Compound, Symmetry, System, Method, Result, experimental value
Sc2GeO5, C2/c, -, r2SCAN meta-GGA, V/N 12.7 Å³ per atom, volume = 12.69 Å³/atom (diffraction)
Mn5FeCr6N12, P4/mmm, -, r2SCAN meta-GGA, maximum local moment m_max 3.37 μ_B; net magnetization 0.00 T; absolute DOS spin polarization at EF 0.00 %; energy of the lowest non-ferromagnetic order relative to the ferromagnetic state -131 meV per magnetic atom, -
Bi2MgO6, I4/m, -, r2SCAN meta-GGA, specific surface energy of the easiest face in its most favourable termination 0.37 J/m^2, -
InSe, P-3m1, -, HSE06 hybrid DFT, theoretical band gap 0.72 eV, "InSe (rhombohedral, R3m): band gap = 1.32 eV (indirect)"
LuAlO3, Ia-3, -, r2SCAN meta-GGA, incompressibility 179 GPa, -
Sc2Se3, R-3m, -, r2SCAN+D4, mass density 4.46 g/cm³; decomposition energy (negative if stable) 68 meV/atom, "Sc2Se3 (Sc2S3 type, orthorhombic, Fddd): density = 4.55 g/cm³ (298 K)"
BaAl2ZrO6, C2/c, -, r2SCAN meta-GGA, mass density 4.43 g/cm³; decomposition energy (negative if stable) 38 meV/atom; atomization energy per atom 6.62 eV/atom, -
VB, Pnma, non-spin-polarized, r2SCAN meta-GGA, mass density 5.70 g/cm³; atomization energy per atom 6.34 eV/atom; D(EF) 0.239 per eV per atom, VB (Cmcm): density = 5.6 g/cm³
NiTa2O6, P321, -, r2SCAN+U, heat of formation -2.79 eV/atom, -
rock-salt ZrN, -, -, r2SCAN meta-GGA, heat of formation -1.94 eV/atom, formation enthalpy = -365.5 kJ/mol (B1)
ZnBeTe2, I-42d, -, HSE06 hybrid DFT, V/N 25.4 Å³ per atom, -
TlCu3O2, R-3m, -, r2SCAN+U+rVV10, magnetic moment per atom 0.00 μB/atom, -
SnV2O7, P21, -, r2SCAN meta-GGA, incompressibility 41 GPa, -
LiZrPtIn, F-43m, -, r2SCAN meta-GGA, heat of formation -0.87 eV/atom, -
HfZrO4, P2/c, -, RPBE, H adsorption energy (RPBE) 1.33 eV, -
GaAl2BO6, Pnma, interstitial Au, "r2SCAN, against HSE06's band edges", donor energy level below the bottom of the conduction band 1.69 eV; acceptor charge transition level referenced to the VBM 4.63 eV; deepest defect level measured from the nearest band edge 1.69 eV, -
Co3Ni3GeP2, P-62m, -, DFT-LDA, magnetic moment per atom 0.00 μB/atom, -
alpha-Y2Si2O7, P-1, -, DFT (PBEsol), V/N 12.1 Å³ per atom, volume = 11.89 Å³/atom (diffraction)
Cs2NaY4CuTa8O28, C2, -, HSE06 hybrid DFT, heat of formation -2.98 eV/atom, -
TlLa3O6, Ia-3, -, r2SCAN meta-GGA, theoretical band gap 1.39 eV, -
Na14Cd3Sb4O20, P1, -, "a learned potential, on a structure that the potential relaxed and DFT didn't", "MLIP-relaxed volume (no DFT relaxation) 12.11 Å³ per atom; E_f (MLIP energy and geometry, not DFT-relaxed) -1.777 eV/atom; ML-potential decomposition energy (negative if stable, structure relaxed by the potential and not by DFT) 24 meV/atom", -
LiBeAlSi3As6, P21, -, r2SCAN meta-GGA, shear modulus μ 45 GPa; Young's modulus E 111 GPa, -
V2MoO7, P213, -, r2SCAN+U, theoretical band gap 0.99 eV, -
CsCa2PdSbO6, C2/c, -, r2SCAN+rVV10, magnetic moment per atom 0.00 μB/atom, -